First-principles data

r²SCAN run on Zr3C2Cl2 (P63mc) finished: volume = 17.3 Å³/atom
r²SCAN run on TiTa5C6 (C2/m) finished: volume = 11.0 Å³/atom
r²SCAN+D4 run on Pt3As2Se9 (P31m) finished: volume = 24.4 Å³/atom
r²SCAN run on TlLaO3 (P63cm) finished: volume = 16.6 Å³/atom
r²SCAN run on LaGaSnO5 (Pbam) finished: volume = 13.0 Å³/atom
r²SCAN run on Be4Al2O7 (R3m) finished: volume = 7.9 Å³/atom
r²SCAN+rVV10 run on Li2Ca2N (R-3m) finished: volume = 24.0 Å³/atom
r²SCAN+U run on Cm7Mo7O30 (R-3) finished: volume = 12.6 Å³/atom
r²SCAN run on GeSi2O6 (C2) finished: volume = 12.9 Å³/atom
r²SCAN run on Cd2SnGe2Te3Se2 (P3m1) finished: volume = 29.7 Å³/atom
r²SCAN+rVV10 run on Sr4Au2BiSb (P4/mmm) finished: volume = 30.5 Å³/atom
r²SCAN run on Ni3Be2Si2 (R3m) finished: volume = 10.5 Å³/atom
r²SCAN run on SrN4 (I4/mmm) finished: volume = 15.6 Å³/atom
r²SCAN run on KIO3 (R3c) finished: volume = 17.8 Å³/atom; vs experiment: KIO3 (P1): volume 17.76 Å³/atom (diffraction)
r²SCAN+rVV10 run on BeIrSbS2 (Pca21) finished: volume = 17.0 Å³/atom
r²SCAN run on ReIrBe2 (Fm-3m) finished: volume = 11.2 Å³/atom
r²SCAN run on Li4Al3NbO8 (P63/mmc) finished: volume = 8.4 Å³/atom
r²SCAN run on BaSr2(AsO4)2 (R-3m) finished: volume = 14.4 Å³/atom
r²SCAN run on Ga4ON3 (P-43m) finished: volume = 11.9 Å³/atom
r²SCAN+rVV10 run on CdGa3SnP5 (P1) finished: volume = 22.0 Å³/atom
r²SCAN run on RbDyP2O7 (P21/c) finished: volume = 16.2 Å³/atom
r²SCAN run on La2BiO2 (Ibam) finished: volume = 23.9 Å³/atom
r²SCAN run on YHfN2 (Pmmn) finished: volume = 12.9 Å³/atom
HSEsol run on MgSnAsP (I212121) finished: volume = 25.7 Å³/atom
GGA-PBEsol run on FeIrSb5Te (C2/m) finished: volume = 24.0 Å³/atom
HSE run on ordered Mg0.375Zn0.625O (P3m1) finished: volume = 11.9 Å³/atom
r²SCAN+rVV10 run on SrB2O4 (Pbcn) finished: volume = 12.1 Å³/atom; vs experiment: volume 12.26 Å³/atom (293 K, diffraction)
HSE run on AgAs2 (P21/c) finished: volume = 23.0 Å³/atom
r²SCAN run on Li3Cu12Si4 (I-43d) finished: volume = 11.7 Å³/atom
r²SCAN run on FeScI (F-43m), without spin polarization finished: volume = 18.1 Å³/atom
r²SCAN+rVV10 run on In3SnO6 (P-1) finished: volume = 13.3 Å³/atom
HSE run on Zn2AlTaN4 (I-4) finished: volume = 12.0 Å³/atom